Simulation summary

r2SCAN run on ZnCdSSe in Cm, no. 8 finished: volume = 24.0 Å³/atom
r2SCAN run on SrCuAl₃ in Fmm2, no. 42 finished: volume = 20.2 Å³/atom
r2SCAN run on MnCo₅Sb in P4/mmm, no. 123 (remark: doubtful: it relaxed to a cell whose proportions differ from the given one's by over 8%) finished: volume = 13.6 Å³/atom
r²SCAN+D3(BJ)-ATM run on CsSrH₂F in P4/mmm, no. 123, P = 1 GPa finished: volume = 21.3 Å³/atom
r²SCAN+rVV10 run on CrWPt₈Pd₂ in Fmmm, no. 69 finished: volume = 14.9 Å³/atom
r²SCAN+D3(BJ)-ATM run on TiF in R-3m, at 6 GPa finished: volume = 12.1 Å³/atom
PBEsol run on Ag2Al in C2/c finished: volume = 16.1 Å³/atom
PBEsol run on BeO (beryllium oxide) in P4₂/mnm, no. 136, (110) biaxial strain, ε = +1.5% finished: volume = 7.3 Å³/atom [measured: unstrained BeO (P42/mnm): volume 6.97 Å³/atom (diffraction)]